4-layer MoSe2 with AbA CaC AbA BaB stacking (stacking listed bottom to top, anions in uppercase) was studied in r2SCAN+rVV10 (remark: not checked against measurements), where its interlayer binding energy per van der Waals gap equals 21.84 meV/Å^2, its potential step (top vacuum minus bottom vacuum) equals -0.8 mV and its OOP 2D polarization (positive when pointing up) equals -0.007 pC/m.
adsorption system of PH3 on hydroxylated HfO2(-111) (monoclinic phase), 2.3 terminal and 2.3 bridging OH nm^-2 (associative (non-dissociative) adsorption at 0.76 nm⁻²) was studied in r2SCAN+rVV10, where its shortest bond from adsorbate P to surface Hf equals 2.88 Å and its largest Δr(P–H) upon adsorption equals -0.012 Å.
A Zn atom (bonded to 5 O; 2.73 Å from the defect) at interstitial H (charge -1; as H on metal; nearest metals In at 1.9 Å, In at 1.9 Å, In at 2.4 Å, Zn at 2.7 Å and In at 3.0 Å) in amorphous InGaZnO_x (In/Ga/Zn molar ratio 10/1/1) was studied in r²SCAN (remark: not checked against measurements; a learned potential made the glass; usually not the lowest form at this charge; without the cell's charged background, about 0.2 eV higher per unit of positive charge; with the core hole its sign may differ), where its initial-state Zn 1s binding energy relative to the average for zinc in the defect-free film equals 0.04 eV and its Zn 1s binding energy shift without final-state effects, relative to the same atom in the absence of the defect equals 0.12 eV.
Within transition-state theory on RPBE//r2SCAN+rVV10, the reaction Cl* + H* → HCl(g) (recombinative desorption) at the two atoms of one dimer (Ge-Cl and Ge-H) on otherwise H-covered Si(001)-2×1, with its top three layers of Ge (2.36 nm² supercell) (remark: r2SCAN+rVV10 missed its lab check on barriers; the products lie above the transition state) is found to have a common logarithm of the reaction rate constant over the barrier (s⁻¹) at T = 400 °C of 2.1, a common logarithm of the reaction rate constant over the barrier (s⁻¹) at T = 600 °C of 4.6, a common logarithm of the reaction rate constant over the barrier (s⁻¹) at T = 800 °C of 6.2 and a common logarithm of the reaction rate constant over the barrier (s⁻¹) at T = 1000 °C of 7.3.
gaseous InCl(NEt2) (name: chloro(diethylamido)indium) was studied in ωB97M-V//ωB97X-D3(BJ), where its anion energy change on optimisation from the neutral molecule's geometry equals -1.01 eV.
Si replacing Al in alpha-Al2O3 in #167 (global-minimum configuration found for each charge state) was studied in r²SCAN (remark: not checked against measurements), where its relaxation volume at charge -1, Fermi level at the top of the valence band equals 9.3 Å3, its charge-state -1 relaxation volume, Fermi level pinned to the conduction band edge equals 1.3 Å3, its change in formation energy per unit tensile biaxial strain in the (001) plane for charge state -1 with the Fermi level at the valence band maximum equals -374 meV/% and its rate of change of formation energy with axial tensile strain, stress applied along [100] only, charge -1, electron chemical potential at the valence band maximum equals -132 meV/%.
Hf2Pd2In in P4/mbm (r2SCAN structure) was studied in LAK + Boltzmann transport with a constant relaxation time (remark: the same calculation in r2SCAN missed its lab check on Hall coefficients for a constant mean free path; so anisotropic that a polycrystal's value can lie far from the mean), where its ordinary low-field Hall coefficient RH for B ∥ a at 295 K (negative for electrons) equals 1.75 ×10⁻¹⁰ m³/C, its ordinary Hall coefficient R0 in the low-field limit (T = 295 K, H ∥ c, negative for electrons) equals 8.09 ×10⁻¹⁰ m³/C and its ordinary RH at 295 K (low-field limit, directional average, negative if electron-like) equals 3.86 ×10⁻¹⁰ m³/C.
Within ωB97M-V//ωB97X-D3(BJ), gaseous Zr(OH)2 (name: dihydroxozirconium) (remark: a ground state's spin is unsure; not a one-electron transition, so may not be a spectrum's first strong band) is found to have an energy of the optimised cation relative to the vertically ionised molecule of -0.28 eV.
the reaction NH3* → NH2* + H* on Mo(110) precovered with 1.8 CH2CHCH2 per nm² (1.12 nm² cell) was studied in RPBE//rev-vdW-DF2 (remark: any barrier to entering the layer is left out), where its TS energy vs. gas-phase reactant equals 0.31 eV.
Within ωB97M-V/SMD//B3LYP-D4 with 12 explicit outer waters, [GaCl(H2O)5]²⁺(aq) (geometry: octahedral, multiplicity: 1) is found to have a summed IAO partial charge of the outer waters of 0.75 e.
the gas-phase dissociative ionization e⁻ + Mo(PhEt)(CO)3 → Mo(PhEt)(CO)2 + CO⁺ + 2 e⁻ (PhEt: ethylbenzene) was studied in ωB97M-V//ωB97X-D3(BJ) (remark: not checked against measurements), where its minimum energy thermochemically required for the reaction at 0 K equals 16.29 eV.
The reaction SiH4(g) → SiH3* + H* (dissociative adsorption) at neighbouring atoms of two dimers in one row (bare Si and bare Si) on clean Si(001)-2×1 (2.36 nm² cell) was studied in rev-vdW-DF2//r2SCAN+rVV10 (remark: not checked against measurements; a state with two lone dangling bonds may have a lower, spin-polarized form), where its energy change on going from the separated reactants to the product equals -1.73 eV.
the reaction Ni(CH2CHCH2)(Cp)* → Ni(cyclo[CCHCHCHCH])(CH2CHCH2)* + H* on Al/Ni-terminated NiAl(110) precovered with 2.1 CH2CHCH2 per nm² (0.94 nm² cell) was studied in harmonic transition-state theory on r2SCAN+rVV10//rev-vdW-DF2 (remark: the same calculation in rev-vdW-DF2 missed its lab check on clean surfaces' barriers; may be too fast, as any rise to the separated fragments isn't counted), where its log10(k1/s⁻¹), forward step, T = 200 °C equals 1.6, its log10(k1/s⁻¹), forward step, T = 300 °C equals 3.5, its log10(k1/s⁻¹), forward step, T = 400 °C equals 5.0 and its log10 of the reactive sticking coefficient at 300 °C, neglecting site blocking by the layer equals -7.4.
CuZr2S4 in Fd-3m was studied in r²SCAN, where its unit-cell edge length a equals 10.404 Å. Experiment gives it a = 10.378 Å.
Within r²SCAN, an O atom (neighbours Ga at 1.83 Å (which has 3 O), Ga at 1.90 Å (4 O), Zn at 2.04 Å (4 O); 2.46 Å from the defect) at an O vacancy holding two H (charge 0; as two H on metals; the missing O was bonded to 1 In, 2 Ga and 1 Zn; nearest metals Ga at 1.8 Å, Ga at 2.1 Å, In at 2.1 Å, Zn at 2.6 Å and Zn at 3.6 Å) in amorphous InGaZnO_x (In/Ga/Zn molar ratio 1/2/1) (remark: not checked against measurements; a learned potential made the glass; with the core hole its sign may differ) is found to have an initial-state O 1s binding energy relative to the average for oxygen in the defect-free film of -0.45 eV and an O 1s binding energy shift without final-state effects, relative to the same atom in the absence of the defect of 0.49 eV.
Within r2SCAN+rVV10, Sm-doped tetragonal (P42/nmc) HfO2 with Sm on 6.25% of cation sites and compensating vacancies on 1.56% of O sites (fully relaxed, single Hf30Sm2O63 SQS) (remark: not checked against measurements; the tetragonal cell is distorted, and is tetragonal only on average) is found to have a shortest axis of the pseudocubic unit cell of 5.079 Å, a middle pseudocubic lattice parameter of 5.108 Å and a longest pseudocubic lattice parameter of 5.139 Å.